Simulation summary

GW (G0W0@r2SCAN) run on Ba2ZnWO6 (Fm-3m), start: r²SCAN finished: computed band-gap energy = 4.79 eV
r2SCAN+rVV10 run on rocksalt ScSb finished: volume per atom = 25.1 Å³ per atom; vs experimental value: volume 25.05 Å³/atom (diffraction)
PBE run on Tb3InN (Pm-3m) finished: volume per atom = 22.8 Å³ per atom; vs experimental value: volume 22.29 Å³/atom (diffraction)
rev-vdW-DF2 run on SnH4 (I41/a) finished: heat of formation = 0.27 eV atom⁻¹
r2SCAN run on YBi2O4I (P4/mmm) finished: ρ_calc = 7.83 g cm⁻³, energy relative to the most stable decomposition products = -58 meV atom⁻¹, atomisation energy per atom = 4.76 eV atom⁻¹
r2SCAN run on tavorite-type Fe(SO4)(OH) (C2/c) finished: largest atomic magnetic moment = 3.93 μ_B, net magnetization = 0.00 T, energy change from FM to the most stable non-FM ordering = -107 meV per magnetic atom; vs experimental value: Fe(SO4)(OH) (Pnma): ordered moment 4.55 μB (for Fe, 4.2 K, neutron powder diffraction)
HSE06 run on TlLu6Sc5O18 (Pc) finished: volume per atom = 12.2 Å³ per atom
PBE run on Ta2NbB2 (P4/mbm) finished: ρ_calc = 12.46 g cm⁻³, energy relative to the most stable decomposition products = 2 meV atom⁻¹, atomisation energy per atom = 7.82 eV atom⁻¹, D(EF) = 0.27 per eV per atom